DFT results

MACE-MPA-0 (machine-learned potential) predicts that MgHfSi2O7 in #5 (remark: without LO-TO splitting) has a highest phonon wavenumber at q = 0 (without LO–TO splitting) of 1093 cm-1.
MACE-MPA-0 (machine-learned potential) gives Sr2RuTaO6 in #123 (remark: without LO-TO splitting) a highest phonon wavenumber at q = 0 (without LO–TO splitting) of 657 cm-1.
PET-MAD-S 1.6 (machine-learned potential) gives NbTiGeSi3 in #5 (remark: without LO-TO splitting) a highest phonon wavenumber at q = 0 (without LO–TO splitting) of 381 cm-1.
PET-MAD-S 1.6 (machine-learned potential) gives InGa3N4 in #156 (remark: without LO-TO splitting) a highest phonon wavenumber at q = 0 (without LO–TO splitting) of 717 cm-1.
r2SCAN predicts that SrLaAlO4 in #107 (remark: without LO-TO splitting) has a highest phonon wavenumber at q = 0 (without LO–TO splitting) of 666 cm-1.
LDA predicts that SnGeTe4 in #164 (remark: without LO-TO splitting) has a highest phonon wavenumber at q = 0 (without LO–TO splitting) of 156 cm-1.
MACE-MPA-0 (machine-learned potential) gives WCoGe in P3112 (remark: without LO-TO splitting) a highest phonon wavenumber at q = 0 (without LO–TO splitting) of 221 cm-1.
LDA gives Zn2PI in P3m1 (remark: without LO-TO splitting) a highest phonon wavenumber at q = 0 (without LO–TO splitting) of 365 cm-1.
rVV10 predicts that ZrTe2 in #164 (with the lattice vectors of IrTe2) (remark: without LO-TO splitting) has a highest phonon wavenumber at q = 0 (without LO–TO splitting) of 231 cm-1.
LDA predicts that AlGaAs2 in #115 (with the lattice vectors of AlGaP2) (remark: without LO-TO splitting) has a highest phonon wavenumber at q = 0 (without LO–TO splitting) of 426 cm-1.
r²SCAN+rVV10 gives BN in #194 (biaxially strained by +1% in the (0001) plane) (remark: without LO-TO splitting) a highest phonon wavenumber at q = 0 (without LO–TO splitting) of 1320 cm-1. Experiment gives unstrained BN (hexagonal, AA' stacking, P63/mmc) a highest zone-centre phonon of 1367 cm⁻¹ (infrared spectroscopy).
PET-OMAD-S (machine-learned potential) predicts that TiWO5 in #107 (remark: without LO-TO splitting) has a highest phonon wavenumber at q = 0 (without LO–TO splitting) of 1010 cm-1.